Calculated properties

According to OFR2, MgY2Rh (P4/mmm) has a cell volume per atom of 23 Å³/atom.
At the PET-OMat-S (machine-learned potential) level, WZrC2 (P-6) shows a cell volume per atom of 12 Å³/atom.
According to PET-MAD-S 1.6 (machine-learned potential), K2CdSnBr6 (R3) has a cell volume per atom of 35 Å³/atom.
At the MACE-MPA-0 (machine-learned potential) level, La2LuAlS6 (R3) shows a cell volume per atom of 23 Å³/atom.
According to HSE06 hybrid DFT, NbO (Pm-3m) has a cell volume per atom of 12 Å³/atom. Measurements on it find a volume of 12.44 Å³/atom (diffraction).
According to r2SCAN meta-GGA, MoP (P-6m2) has a cell volume per atom of 14 Å³/atom. Experimentally, it has a volume of 14.35 Å³/atom (diffraction).
According to TM, TaNb2Mn (Immm) has a cell volume per atom of 16 Å³/atom.
According to DFT-LDA, Cs2CdZnP2 (P-6m2) has a cell volume per atom of 28 Å³/atom.